According to r²SCAN, RbLa2TlSe4 (P-6m2, no. 187) has a CBM effective mass of 0.98 m₀. According to HSE06, hcp tin has a mean density of states in a window of roughly ±0.2 eV centred on E_F of 0.426 states/eV per atom. At the WC level, Na3As (sodium arsenide) (Pm-3m, no. 221) (remark: without LO-TO splitting) shows a highest Γ-point phonon frequency of 251 cm^-1. According to sX-LDA, CsO4I (I41/amd, no. 141) has a cell volume per atom of 19.8 Å³/atom. Experimentally, CsO4I (Pnma) has a volume of 21.20 Å³/atom (diffraction). At the rVV10 level, IF3 (iodine trifluoride) (Cmc21, no. 36) (2 GPa) shows a cell volume per atom of 15.9 Å³/atom. At the r²SCAN level, RbPtO6Br (P312) shows a lowest zone-center optical phonon frequency (negative if imaginary) of 67.48 cm^-1, an orientationally averaged electronic relative permittivity ε_r,∞ of 4.572 and an isotropically averaged refractive index n(λ → ∞) of 2.138. At the rSCAN level, InGa5Sb5As (P3m1, no. 156) (remark: doubtful: it includes the strain energy of another functional's geometry) shows a heat of formation of -0.25 eV/atom. According to vdW-DF3-opt1, NaAgCdGeSe4 (I-4) (remark: doubtful: the cell and its end members may not have kept one structure) has a formation energy referenced to the I-4 phases of Na2CdGeSe4 and Ag2CdGeSe4 of -6.604 meV/atom. According to OFR2, Li2TlAsS4 (I-42m, no. 121) has a cell volume per atom of 21.8 Å³/atom. At the GGA-PBEsol level, V4NbB4 (I4/m, no. 87) shows a mean density of states in a window of roughly ±0.2 eV centred on E_F of 0.514 states/eV per atom, a G_H of 112.2 GPa, a VRH Young's modulus of 286.6 GPa, a C11 of 453.8 GPa, a C12 of 114.4 GPa and a C13 of 66.71 GPa. According to r²SCAN, ZrNb2Si2C5 (R3m, no. 160) has a computed electronic band gap of 0.00 eV. According to GGA-PBEsol, Zn4SeSPo2 (I-4, no. 82) (+3% strain applied along the [110] axis) (remark: without LO-TO splitting) has a highest Γ-point phonon frequency of 279 cm^-1. According to GGA-PBEsol, ScPd2Al3 (P6/mmm) has a compression modulus of 127 GPa. At the GGA-PBEsol level, NbTaMo4 (Cmmm, no. 65) (+4.5% [100]/[001] shear strain) shows a lowest zone-center optical phonon frequency (negative if imaginary) of 158.8 cm^-1. According to HSE06, RuMoCN (Amm2, no. 38) has a computed electronic band gap of 0.00 eV. At the PET-MAD-S 1.6 (machine-learned potential) level, LuInC3N6 (R3c) shows a G_H of 27.28 GPa, a VRH Young's modulus of 72.81 GPa, a maximum zone-centre phonon frequency ω_max of the modelled cell of 2135 cm^-1, a formation energy referenced to the R-3c phases of Lu2C3N6 and In2C3N6 of 4.526 meV/atom, a Poisson's ratio (Voigt–Reuss–Hill average) of 0.335 and a polycrystalline longitudinal sound velocity of 5.104 km s⁻¹. At the r²SCAN level, Al3NPAs (Imm2, no. 44) (-0.5% strain applied along the [010] axis) (remark: without LO-TO splitting) shows a highest Γ-point phonon frequency of 537 cm^-1. At the mBJ level, HfPt2O6 (P-31m) (remark: doubtful) shows a hole conductivity effective mass (directional harmonic mean) of 2.938 m₀. At the PBEsol+D3(BJ) level, PbMg3TeSSe2 (Cm, no. 8) shows a cell volume per atom of 27.0 Å³/atom. According to r²SCAN, La3SeS2 (P-3m1, no. 164) has a density ρ of 5.849 g cm⁻³, an avg. NN distance r_NN of 2.959 Å, a unit-cell parameter a of 4.215 Å, a c lattice constant of 10.33 Å and a mean bond length between the La site and its 6 nearest neighbours of 2.982 Å. According to GGA-PBEsol, In2GeBr2I2 (C2/m, no. 12) (remark: without LO-TO splitting) has a highest Γ-point phonon frequency of 141 cm^-1. According to SCAN0, MgHfN2 (R-3m, no. 166) (7.5 GPa) has a computed electronic band gap of 3.18 eV. According to r²SCAN, YIn2BiSeS3 (Pm, no. 6) has a lowest zone-center optical phonon frequency (negative if imaginary) of 37.07 cm^-1. According to SevenNet-0 (machine-learned potential), CaAl2Ge2 (P-3m1, no. 164) has a lowest zone-center optical phonon frequency (negative if imaginary) of 32.77 cm^-1.